crystal  space group  case  method  result  expt.
Ca8La8Fe8RhSn7O48  P1, triclinic  -  r²SCAN+U  bulk modulus 172 GPa  -
Cs2PbO2  P-1, triclinic  Tl(Pb) defect  the study of a defect (r²SCAN+rVV10, against HSE06's band edges, with one trapped carrier's self-interaction removed)  defect's formation energy in mid-gap, under the growth that favours it 0.28 eV  -
Tm2Rh3Ge5  C2/c, monoclinic  -  r2SCAN meta-GGA  volume 17.4 Å³ per atom  -
Zr3N  P6322, hexagonal  -  r2SCAN meta-GGA  bulk modulus 142 GPa  -
PdAs2O6(0001) slab  P-31m, trigonal  -  r2SCAN meta-GGA  surface energy 0.93 J/m²  -
WRu2  Cmcm, orthorhombic  -  r2SCAN meta-GGA  shear modulus 146 GPa; Young's modulus 380 GPa  -
Ag2CdSiTe2Se2  C2, monoclinic  -  HSE06 hybrid DFT  calculated band gap 1.59 eV  -
Al16C8TeS7  I-4, tetragonal  -  r²SCANh  volume 15.6 Å³ per atom  -
Ni16Ti7SiO32  P-43m, cubic  window: 810 1100  HSE06 hybrid DFT  strongest infrared line between 810 and 1100 cm⁻¹ in HSE06 826 cm⁻¹; strength of the strongest infrared line between 810 and 1100 cm⁻¹ in HSE06 1476 km/mol per formula unit; strength per volume of all the infrared lines between 810 and 1100 cm⁻¹ in HSE06 2.58 km/mol per Å³; share of the strongest infrared line between 810 and 1100 cm⁻¹ in the strength of all, in HSE06 3 %; highest vibration at Γ, without the longitudinal shift, in HSE06 826 cm⁻¹  -
CrSiTe3  R-3  -  r²SCAN+rVV10  exfoliation energy 17.75 meV/Å²  -
MnAl2Si  P42/mnm, tetragonal  -  r²SCAN+rVV10  formation energy -0.16 eV per atom  -
PbSnTe2(10-11) slab  R-3m, rhombohedral  -  r2SCAN meta-GGA  surface energy 0.25 J/m²  -
AlBO3  Cc, monoclinic  -  r2SCAN meta-GGA  bulk modulus 52 GPa  AlBO3 (R-3c): bulk modulus 207.2 GPa (synchrotron powder XRD in a diamond anvil cell at room temperature)
Sc2Pd3Ag3  P63/mmc, hexagonal  -  r2SCAN meta-GGA  volume 16.7 Å³ per atom  -
Cu2BeGeS4  I-42m, tetragonal  -  HSE06 hybrid DFT  calculated band gap 1.65 eV  -
Al2GeS  I-42d, tetragonal  -  HSE06 hybrid DFT  calculated least direct gap 2.13 eV; calculated band gap with spin-orbit coupling 1.76 eV  -
ZrSnO4  Cmmm, orthorhombic  -  r2SCAN meta-GGA  formation energy -2.77 eV per atom  -
ZrTi12Sn3O32(0 1 0) slab  C2, monoclinic  -  r2SCAN meta-GGA  surface energy 1.27 J/m²  -
monoclinic AlNbO4  -  Fe(Al) defect  r²SCAN, against HSE06's band edges  defect's donor level, below the conduction-band bottom 3.34 eV; defect's acceptor level, above the valence-band top 4.09 eV; defect's deepest level, from the nearer band edge 1.78 eV  -
Ca2WO5  P21/c  -  r2SCAN meta-GGA  volume 12.8 Å³ per atom  -
Bi4O7(1 1 0) slab  P-1, triclinic  -  r2SCAN meta-GGA  adsorption energy of whole H2 in r2SCAN -0.07 eV  -
NaZn4As3  R-3m  -  r2SCAN meta-GGA  net magnetic moment 0.00 μB per atom  -
Mn2Ga2S5  P-3m1, trigonal  -  r²SCAN+rVV10  formation energy -0.95 eV per atom  -
TbSb3Te6  P21/m, monoclinic  -  r²SCAN+rVV10  volume 33.3 Å³ per atom  -
Zr2TiN  P63/mmc  (0001) surface  r2SCAN meta-GGA  surface energy 1.81 J/m²  -
Sr6YSc(BO3)6  R-3  -  r2SCAN meta-GGA  volume 12.6 Å³ per atom  volume 12.62 Å³/atom (diffraction)
Mg6GeO8  Fm-3m  -  r2SCAN meta-GGA  volume 9.8 Å³ per atom  -
Cu2CdSiTe2S2  C2  -  HSE06 hybrid DFT  calculated band gap 1.62 eV  -
Sc6N5  C2/m, monoclinic  O(i) defect  r2SCAN meta-GGA  binding energy of one added O atom 7.01 eV; volume that one added O atom takes up -3.1 Å³; change of the cell's net moment with one O atom added 0.00 μB  -
Ir3Al  Imm2, orthorhombic  -  r2SCAN meta-GGA  net magnetic moment 0.00 μB per atom  -
Bi7InV24O72  C2, monoclinic  -  HSE06 hybrid DFT  calculated band gap 3.97 eV  -
BaSc2Te4(1 0 1) slab  Pnma, orthorhombic  -  r²SCAN+rVV10  surface energy 0.67 J/m²  -